Calculated properties

r2SCAN meta-GGA predicts that Ti2Ru3AgAl2 (I-4m2) has a resistivity from phonons at 300 K (in the basal plane) of 21.05 μΩ cm, a resistivity from phonons at 300 K (along c) of 62.50 μΩ cm, an electron-phonon coupling constant λ of 0.226 and an electrons' mean free path at 300 K of 7.793 nm.
DFT (PBEsol) predicts that rhombohedral perovskite LaCuO3 (ε_[0001] = -2.4%, uniaxial) has a resistivity from phonons at 300 K (in the basal plane) of 26.46 μΩ cm, a resistivity from phonons at 300 K (along c) of 24.82 μΩ cm, an electron-phonon coupling constant λ of 0.328 and an electrons' mean free path at 300 K of 7.240 nm.
r2SCAN meta-GGA predicts that hexagonal MoRu2 (P-6m2) has a resistivity from phonons at 300 K (in the basal plane) of 17.76 μΩ cm, a resistivity from phonons at 300 K (along c) of 26.85 μΩ cm, an electron-phonon coupling constant λ of 0.811 and an electrons' mean free path at 300 K of 4.008 nm.
DFT (PBEsol) gives LaB2C2 (P4/mbm) a resistivity from phonons at 300 K (in the basal plane) of 11.60 μΩ cm, a resistivity from phonons at 300 K (along c) of 22.63 μΩ cm, an electron-phonon coupling constant λ of 0.328 and an electrons' mean free path at 300 K of 12.82 nm.
DFT (PBEsol) predicts that rhombohedral Nb5W2 (R-3m) has a resistivity from phonons at 300 K (in the basal plane) of 12.14 μΩ cm, a resistivity from phonons at 300 K (along c) of 12.92 μΩ cm, an electron-phonon coupling constant λ of 0.631 and an electrons' mean free path at 300 K of 5.825 nm.
DFT (PBEsol) gives tetragonal AlZr3Ti2 (P4/mmm) (remark: doubtful) a resistivity from phonons at 300 K (in the basal plane) of 67.67 μΩ cm, a resistivity from phonons at 300 K (along c) of 135.0 μΩ cm, an electron-phonon coupling constant λ of 1.309 and an electrons' mean free path at 300 K of 1.356 nm.
r2SCAN meta-GGA gives hexagonal SrMg3Cd2 (P6/mmm) a resistivity from phonons at 300 K (in the basal plane) of 17.21 μΩ cm, a resistivity from phonons at 300 K (along c) of 14.21 μΩ cm, an electron-phonon coupling constant λ of 0.372 and an electrons' mean free path at 300 K of 9.942 nm.
DFT (PBEsol) predicts that tetragonal BaMg (P4/mmm) has a resistivity from phonons at 300 K (in the basal plane) of 28.03 μΩ cm, a resistivity from phonons at 300 K (along c) of 28.24 μΩ cm, an electron-phonon coupling constant λ of 0.363 and an electrons' mean free path at 300 K of 6.426 nm.
DFT (PBEsol) gives cubic Y3AlN (Pm-3m) (biaxially strained by -0.8% in the (111) plane) a resistivity from phonons at 300 K (in the basal plane) of 22.52 μΩ cm, a resistivity from phonons at 300 K (along c) of 22.78 μΩ cm, an electron-phonon coupling constant λ of 0.206 and an electrons' mean free path at 300 K of 10.26 nm.
r2SCAN meta-GGA predicts that tetragonal BaAl3Si (I4mm) has a resistivity from phonons at 300 K (in the basal plane) of 19.71 μΩ cm, a resistivity from phonons at 300 K (along c) of 72.59 μΩ cm, an electron-phonon coupling constant λ of 0.435 and an electrons' mean free path at 300 K of 8.471 nm.
r2SCAN meta-GGA predicts that tetragonal Ti3B2 (P4/mbm) has a resistivity from phonons at 300 K (in the basal plane) of 48.10 μΩ cm, a resistivity from phonons at 300 K (along c) of 52.24 μΩ cm, an electron-phonon coupling constant λ of 0.769 and an electrons' mean free path at 300 K of 1.831 nm.
r2SCAN meta-GGA gives tetragonal BaNbCuAs2 (I-4m2) a resistivity from phonons at 300 K (in the basal plane) of 73.15 μΩ cm, a resistivity from phonons at 300 K (along c) of 283.5 μΩ cm, an electron-phonon coupling constant λ of 0.869 and an electrons' mean free path at 300 K of 2.483 nm.
r2SCAN meta-GGA predicts that hexagonal Ag5Zn (P-6m2) has a resistivity from phonons at 300 K (in the basal plane) of 3.772 μΩ cm, a resistivity from phonons at 300 K (along c) of 3.496 μΩ cm, an electron-phonon coupling constant λ of 0.264 and an electrons' mean free path at 300 K of 27.85 nm.
DFT (PBEsol) predicts that SrPdGe3 (I4mm) has a resistivity from phonons at 300 K (in the basal plane) of 15.97 μΩ cm, a resistivity from phonons at 300 K (along c) of 29.04 μΩ cm, an electron-phonon coupling constant λ of 0.446 and an electrons' mean free path at 300 K of 8.511 nm.
r2SCAN meta-GGA gives K (Im-3m) (-1% biaxial strain in the (001) plane) a resistivity from phonons at 300 K (in the basal plane) of 3.433 μΩ cm, a resistivity from phonons at 300 K (along c) of 3.500 μΩ cm, an electron-phonon coupling constant λ of 0.107 and an electrons' mean free path at 300 K of 66.19 nm. In experiments on unstrained K (Im-3m), the resistivity is 6.15 μΩ cm (DC), the resistivity is 7.2 μΩ cm (295 K, residual resistivity subtracted) and the electron–phonon coupling constant is 0.11 (point-contact (transport-like) lambda, free-electron model, point-contact spectroscopy).
DFT (PBEsol) predicts that δ-hafnium mononitride (biaxially strained by +2% in the (111) plane) has a resistivity from phonons at 300 K (in the basal plane) of 12.31 μΩ cm, a resistivity from phonons at 300 K (along c) of 12.16 μΩ cm, an electron-phonon coupling constant λ of 0.743 and an electrons' mean free path at 300 K of 5.670 nm. As measured, unstrained HfN (Fm-3m) has a resistivity of 33 μΩ cm (295 K, handbook value). As measured, unstrained HfN (NaCl type, Fm-3m) has a resistivity of 32 μΩ cm.
DFT (PBEsol) gives tetragonal TiNi6In (P4/mmm) (at the lattice parameters of VNi6In) a resistivity from phonons at 300 K (in the basal plane) of 14.64 μΩ cm, a resistivity from phonons at 300 K (along c) of 20.13 μΩ cm, an electron-phonon coupling constant λ of 0.104 and an electrons' mean free path at 300 K of 13.50 nm.
r2SCAN meta-GGA predicts that hexagonal Y3RhAl3Ge2 (P-62m) has a resistivity from phonons at 300 K (in the basal plane) of 46.35 μΩ cm, a resistivity from phonons at 300 K (along c) of 37.06 μΩ cm, an electron-phonon coupling constant λ of 0.292 and an electrons' mean free path at 300 K of 8.597 nm.
DFT (PBEsol) gives cubic ReO3 (Pm-3m) (+0.5% uniaxial strain along [111]) a resistivity from phonons at 300 K (in the basal plane) of 5.221 μΩ cm, a resistivity from phonons at 300 K (along c) of 5.141 μΩ cm, an electron-phonon coupling constant λ of 0.201 and an electrons' mean free path at 300 K of 26.31 nm. As measured, unstrained ReO3 (Pm-3m) has a resistivity of 10 μΩ cm (300 K) and a resistivity of 9.2 μΩ cm (295 K).
r2SCAN meta-GGA gives Ti4IrPt (P4/mmm) a resistivity from phonons at 300 K (in the basal plane) of 16.13 μΩ cm, a resistivity from phonons at 300 K (along c) of 29.25 μΩ cm, an electron-phonon coupling constant λ of 0.315 and an electrons' mean free path at 300 K of 7.258 nm.
r2SCAN meta-GGA gives rhombohedral TiMo6 (R-3m) (at the lattice parameters of VMo6) a resistivity from phonons at 300 K (in the basal plane) of 5.903 μΩ cm, a resistivity from phonons at 300 K (along c) of 7.415 μΩ cm, an electron-phonon coupling constant λ of 0.246 and an electrons' mean free path at 300 K of 15.88 nm.
r2SCAN meta-GGA gives hexagonal LaIr3Cu2 (P6/mmm) a resistivity from phonons at 300 K (in the basal plane) of 45.25 μΩ cm, a resistivity from phonons at 300 K (along c) of 38.30 μΩ cm, an electron-phonon coupling constant λ of 0.426 and an electrons' mean free path at 300 K of 4.102 nm.
DFT (PBEsol) predicts that IrNi (P4/mmm) has a resistivity from phonons at 300 K (in the basal plane) of 7.281 μΩ cm, a resistivity from phonons at 300 K (along c) of 8.542 μΩ cm, an electron-phonon coupling constant λ of 0.352 and an electrons' mean free path at 300 K of 6.867 nm.
r2SCAN meta-GGA gives tetragonal TiPtRhZn (I-4m2) (at the lattice parameters of TiPtNiZn) a resistivity from phonons at 300 K (in the basal plane) of 16.79 μΩ cm, a resistivity from phonons at 300 K (along c) of 4.632 μΩ cm, an electron-phonon coupling constant λ of 0.225 and an electrons' mean free path at 300 K of 13.01 nm.
r2SCAN meta-GGA gives YTaB4 (P6/mmm) (on the lattice of YVB4) a resistivity from phonons at 300 K (in the basal plane) of 5.317 μΩ cm, a resistivity from phonons at 300 K (along c) of 10.72 μΩ cm, an electron-phonon coupling constant λ of 0.186 and an electrons' mean free path at 300 K of 30.89 nm.
r2SCAN meta-GGA gives Nb2Pd (P4/nmm) a resistivity from phonons at 300 K (in the basal plane) of 19.04 μΩ cm, a resistivity from phonons at 300 K (along c) of 32.52 μΩ cm, an electron-phonon coupling constant λ of 0.559 and an electrons' mean free path at 300 K of 5.664 nm.
r2SCAN meta-GGA gives trigonal MoTa2W3 (P-3m1) a resistivity from phonons at 300 K (in the basal plane) of 4.338 μΩ cm, a resistivity from phonons at 300 K (along c) of 4.195 μΩ cm, an electron-phonon coupling constant λ of 0.193 and an electrons' mean free path at 300 K of 22.45 nm.
DFT (PBEsol) gives L11 PdAg (R-3m) a resistivity from phonons at 300 K (in the basal plane) of 3.143 μΩ cm, a resistivity from phonons at 300 K (along c) of 2.321 μΩ cm, an electron-phonon coupling constant λ of 0.133 and an electrons' mean free path at 300 K of 43.01 nm.
r2SCAN meta-GGA predicts that tetragonal CaPtGa6 (P4/mmm) has a resistivity from phonons at 300 K (in the basal plane) of 15.48 μΩ cm, a resistivity from phonons at 300 K (along c) of 32.52 μΩ cm, an electron-phonon coupling constant λ of 0.531 and an electrons' mean free path at 300 K of 8.767 nm.
DFT (PBEsol) gives trigonal Nb3VZn2C2 (P3m1) (remark: doubtful) a resistivity from phonons at 300 K (in the basal plane) of 70.31 μΩ cm, a resistivity from phonons at 300 K (along c) of 86.66 μΩ cm, an electron-phonon coupling constant λ of 0.386 and an electrons' mean free path at 300 K of 4.875 nm.
r2SCAN meta-GGA predicts that trigonal ZrTaAlC (P-3m1) has a resistivity from phonons at 300 K (in the basal plane) of 24.94 μΩ cm, a resistivity from phonons at 300 K (along c) of 43.52 μΩ cm, an electron-phonon coupling constant λ of 0.313 and an electrons' mean free path at 300 K of 8.509 nm.
r2SCAN meta-GGA predicts that tetragonal Ru3Co2Al5 (P4/mmm) has a resistivity from phonons at 300 K (in the basal plane) of 8.739 μΩ cm, a resistivity from phonons at 300 K (along c) of 17.27 μΩ cm, an electron-phonon coupling constant λ of 0.293 and an electrons' mean free path at 300 K of 10.33 nm.